Calculated properties

BeB$_5$P$_3$ (P3m1, #156) was studied in DFT-PBE, where its heat of formation equals -0.23 eV atom⁻¹.
Ni$_3$Si$_5$B (P3m1, #156) was studied in DFT-PBE, where its heat of formation equals -0.20 eV atom⁻¹.
Cr$_3$TeI$_7$ (P3m1, #156) was studied in r2SCAN+rVV10, where its heat of formation equals -0.60 eV atom⁻¹.
Within r2SCAN+U+rVV10, Mn$_7$Cl$_{12}$ (P$\bar{3}$m1, #164) is found to have a heat of formation of -1.50 eV atom⁻¹.
RbAs4O6F (P1) was studied in rev-vdW-DF2, where its heat of formation equals -1.48 eV atom⁻¹.
Within r2SCAN+D4, Cd(OH)Br (P6$_3$mc, #186) is found to have a heat of formation of -1.15 eV atom⁻¹.
NaBiTi$_2$O$_6$ (Pmc2$_1$, #26) was studied in DFT-r2SCAN, where its heat of formation equals -2.65 eV atom⁻¹.
Within DFT-r2SCAN, NaCdTl (Cmcm, #63) is found to have a heat of formation of -0.10 eV atom⁻¹.
Within DFT-PBE, ZrSiSb (P4/nmm, #129) is found to have a heat of formation of -0.60 eV atom⁻¹.
VCrB$_4$ (P6/mmm, #191) (spin-unpolarized) was studied in DFT-r2SCAN, where its heat of formation equals -0.50 eV atom⁻¹.
Within DFT-r2SCAN, Mo$_5$Si$_2$N$_8$ (R3m, #160) is found to have a heat of formation of -0.72 eV atom⁻¹.
Within DFT-r2SCAN, AlOCl (Pca2$_1$, #29) is found to have a heat of formation of -2.62 eV atom⁻¹. Experimentally, AlOCl (orthorhombic) has a formation enthalpy of -793.3 kJ/mol, or -2.741 eV/atom (298 K).
Within r2SCAN+U, CsCoO$_2$ (P2$_1$, #4) is found to have a heat of formation of -1.35 eV atom⁻¹.
Within DFT-PBE, Ce2RhIn8 (P4/mmm) is found to have a heat of formation of -0.43 eV atom⁻¹.
GdPS (Pnma, #62) was studied in DFT-r2SCAN, where its heat of formation equals -1.76 eV atom⁻¹.
Cs$_2$MnCrS$_4$ (C2, #5) was studied in r2SCAN+rVV10, where its heat of formation equals -1.21 eV atom⁻¹.
RbLiTiF6 (P-1) (no spin) was studied in r2SCAN+U, where its heat of formation equals -3.42 eV atom⁻¹.
Within DFT-r2SCAN, LiScO$_2$ (I4$_1$/amd, #141) is found to have a heat of formation of -3.25 eV atom⁻¹.
AgBiSeBr$_2$ (C2/m, #12) was studied in HSE06+D3, where its heat of formation equals -0.51 eV atom⁻¹.
NaLiBa$_2$H$_6$ (P4mm, #99) was studied in DFT-r2SCAN, where its heat of formation equals -0.48 eV atom⁻¹.
Within DFT-r2SCAN, KCa7 (Im-3m) is found to have a heat of formation of 0.10 eV atom⁻¹.
Within DFT-r2SCAN, YAgSn$_2$Se$_4$ (Cmmm, #65) is found to have a heat of formation of -0.89 eV atom⁻¹.
Within DFT-r2SCAN, LiInSe$_2$ (P$\bar{3}$m1, #164) is found to have a heat of formation of -0.98 eV atom⁻¹.
Within DFT-r2SCAN, Os$_3$Al (Fm$\bar{3}$m, #225) is found to have a heat of formation of 0.19 eV atom⁻¹.
β-WP$_2$ was studied in DFT-r2SCAN, where its heat of formation equals -0.41 eV atom⁻¹.
ordered VSe$_{0.25}$S$_{0.75}$ (P6$_3$/mmc, #194) was studied in DFT-r2SCAN, where its heat of formation equals -1.23 eV atom⁻¹.
Within DFT-r2SCAN, KFe$_2$F$_7$ (I4/mmm, #139) is found to have a heat of formation of -2.66 eV atom⁻¹.
C6O2Cl4 (P21/c) was studied in r2SCAN+D4, where its heat of formation equals -0.24 eV atom⁻¹. In experiments on C6O2Cl4 (P21/c), the formation enthalpy is -298 kJ/mol (quoted from the NIST WebBook).
NaB$_3$O$_5$ (C2, #5) was studied in DFT-PBE, where its heat of formation equals -2.36 eV atom⁻¹. Measurements on Na2B6O10 (phase not stated) find a formation enthalpy of -4580.6 kJ/mol.
K$_2$TlAc$_3$Se$_6$ (P$\bar{3}$m1, #164) was studied in r2SCAN+rVV10, where its heat of formation equals -1.94 eV atom⁻¹.
Within DFT-r2SCAN, Cs$_3$AsCl$_6$ (R$\bar{3}$c, #167) is found to have a heat of formation of -1.72 eV atom⁻¹.
Within DFT-r2SCAN, Cd$_2$As$_3$I (C2/c, #15) is found to have a heat of formation of -0.30 eV atom⁻¹.